First-principles data

PdCo2NiSi8 (C2/m) was studied in GFN1-xTB (tight binding) (remark: without LO-TO splitting), where its highest zone-center phonon equals 371 cm-1.
CrTaC2 (P4/mmm) was studied in revPBE, where its magnetic moment equals 0.57 μB/atom.
Within DFT-PBE, a two-dimensional structure of InCr3O4Cl4 (-0.75% biaxial strain in its plane) (remark: doubtful) is found to have an electron affinity of 4.45 eV.
Pb2O3 (lead sesquioxide) (P2_1/c) (+3.6% uniaxial strain along [100]) was studied in DFT-PBEsol, where its lattice constant a equals 7.829 Å, its lattice constant b equals 5.599 Å, its lattice constant c equals 7.757 Å, its density equals 9.833 g/cm³, its mean distance to the nearest neighbour equals 2.187 Å and its shortest distance from O to its first shell of neighbours equals 2.134 Å. When unstrained Pb2O3 (P21/c) is measured, the density is 10.05 g/cm³ (298 K).
A two-dimensional structure of Al6Se5S (+0.5% biaxial strain in its plane) was studied in DFT (LDA), where its electron affinity equals 3.99 eV.
Within PBE+U, Cr4Ir2O9F2 (C2/m) is found to have a lattice constant a of 15.05 Å, a lattice constant b of 3.572 Å, a lattice constant c of 10.57 Å and a β of the conventional cell of 133.0 °.
Within DFT-PBEsol, BaSrZr2O6 (P4/mmm) is found to have a volume of 14.4 Å³/atom.
Within PBE+D3(BJ), gamma-indium monoselenide (+2% uniaxial strain along [0001]) (remark: without LO-TO splitting) is found to have a highest zone-center phonon of 222 cm-1. In the lab, unstrained InSe (gamma (layered), R3m) shows a highest zone-centre phonon of 227 cm⁻¹ (Raman).
SiC (Pmma) was studied in DFT-PBEsol, where its density equals 3.123 g/cm³, its mean distance to the nearest neighbour equals 1.751 Å, its lattice constant a equals 2.560 Å, its lattice constant b equals 3.395 Å, its lattice constant c equals 4.907 Å and its mean distance from the C site to its 4 nearest neighbours equals 1.751 Å. Experimentally, SiC (4-layer polytype, P63mc) has a density of 3.2 g/cm³ (ceramic, sintered, mixed 4H/6H, powder with 1.69 wt% O).
Within DFT (LDA), SnSi13 (R3) is found to have an electron effective mass of 0.25 m_e.
Within DFT (LDA), WSeTe (P-3m1) is found to have a volume of 21.7 Å³/atom.
Sr2Au2SiGe (Pmm2) was studied in DFT-PBE, where its density of states within about 0.2 eV of the Fermi level equals 0.525 states/eV per atom.
Within PET-MAD-S 1.6 (machine-learned potential), GaAl2As3 (Imm2) (+1% biaxial strain in the (001) plane) is found to have an energy relative to the unstrained cell of 1.470 meV/atom and a mean in-plane stress, positive in tension of 1.020 GPa.
CdZnS2 (P3m1) was studied in DFT-PBEsol, where its volume equals 21.9 Å³/atom.
Within DFT-r2SCAN, V3PdCd8 (P4/mmm) (remark: not the ground state; doubtful: it includes the strain energy of another functional's geometry) is found to have a formation energy of 0.10 eV/atom.
Within r2SCAN+rVV10, In2PAs (R3m) is found to have a calculated smallest direct gap of 0.250 eV.
α-cadmium sulphate was studied in DFT-PBE, where its lattice constant a equals 6.586 Å, its lattice constant b equals 4.860 Å, its lattice constant c equals 4.888 Å, its density equals 4.426 g/cm³ and its mean distance to the nearest neighbour equals 1.622 Å. Experimentally, it has a = 6.558, b = 4.698, c = 4.719 Å (diffraction, on the paper's own axes) and a density of 4.691 g/cm³ (orthorhombic).
Within rigid-ion Morse (force field), CaSrSn2O6 (P4/mmm) (at 12 GPa) (remark: without LO-TO splitting) is found to have a highest zone-center phonon of 932 cm-1.
Within HSE06@PBE, SnSiO4 (Cmmm) is found to have a calculated smallest direct gap of 4.035 eV.
Within DFT-PBE, TiO2 (Fd-3m) (-1.5% biaxial strain in the (001) plane) (remark: without LO-TO splitting) is found to have a highest zone-center phonon of 979 cm-1. Experimentally, unstrained TiO2 (rutile, P42/mnm) has a highest zone-centre phonon of 826 cm⁻¹ (B2g, highest Raman-active mode).
Within r2SCAN+rVV10, ScIrSi3 (I4mm) is found to have a density of states within about 0.2 eV of the Fermi level of 0.279 states/eV per atom.
Within PET-OMAD-S (machine-learned potential), Hf3Nb2CN4 (R-3m) (+1.8% shear strain between [1-100] and [0001]) is found to have an energy relative to the unstrained cell of 2.132 meV/atom and a shear stress of 3.434 GPa.
Within DFT-PBE, CoAlNi2 (R3m) (remark: doubtful) is found to have a magnetic moment of 0.50 μB/atom.
Within DFT-PBEsol, ZrNbN2 (P4/mmm) (+1% biaxial strain in the (001) plane) is found to have a lattice constant a of 3.188 Å, a lattice constant c of 4.442 Å, a density of 7.802 g/cm³, a mean distance to the nearest neighbour of 2.221 Å, a shortest distance from Zr to its first shell of neighbours of 2.221 Å and a longest distance from Zr to its first shell of neighbours of 2.254 Å.